At the GGA-PBE level, Zr replacing Ti in CNTi2 (R-3m) (Zr doping level: 7.14%) shows a lattice constant a of 3.053 Å, a lattice constant c of 15.01 Å, a mean distance from the doped site to its 6 nearest neighbours of 2.223 Å and a change in volume per atom of 2.210 %.
According to GGA-PBEsol, GeMgO6Ti2 (R3) has a calculated band gap of 1.6 eV.
At the GGA-PBE level, a neutral Se vacancy (next to 1 Bi and 5 Sb) in a sheet of BiSb3Se2Te4 (20-atom cell) shows an ionization energy of 4.4 eV.
At the GGA-PBE level, GeLiN3Si (Cm) shows a transverse speed of sound in a polycrystal of 5.098 km/s and an elastic Debye temperature of 762.2 K.
At the HSE level, a sheet of VSnS4 (P2/m) (2 layers) shows a net moment of 0.2 μB/atom.
At the GGA-PBE level, B2NP (Cm) shows a mean electron mass of 0.41 m_e.
At the PBE+D3(BJ) level, a neutral Bi-on-Se antisite in skippenite (Bi2Se2Te) (R-3m) (35-atom cell) (remark: doubtful: the moment doesn't fit the electron count, so bands are partly filled on this k-mesh) shows a net spin moment of the cell of 0.673 μB and a largest spin moment on one atom of 0.077 μB.
At the GGA-PBE level, a neutral Sb vacancy defect in MnRbSb (P4/nmm) (24-atom supercell, -1.5% in-plane biaxial strain, (001)-oriented in the ordered crystal's frame) (remark: doubtful) shows a net spin moment of the cell of 0.333 μB and a largest spin moment on one atom of 4.257 μB.
At the DFT-LDA level, Li2NbO6Ta (R3) (remark: doubtful: it includes the strain energy of another functional's geometry) shows an energy of mixing from LiTaO3 and LiNbO3 in the R3c structure of 1.246 meV/atom.
According to HSE06@PBE, a freestanding sheet of 1T-hafnium(IV) sulfide (P-3m1) (4 monolayers) has an electron affinity of 4.9 eV.
According to PET-OMat-S (machine-learned potential), Al2GaN4Sc (Pmm2) has an energy of formation of -1.0 eV/atom.
According to PBEsol+D3, AlGa3O6 (R3) has a calculated widest gap near the Fermi level of 3.348 eV and a calculated gap between filled and empty levels of 3.348 eV. When Al0.5Ga1.5O3 (alloy, monoclinic beta, C2/m) is measured, the band gap is 5.15 eV (film, XPS energy loss onset).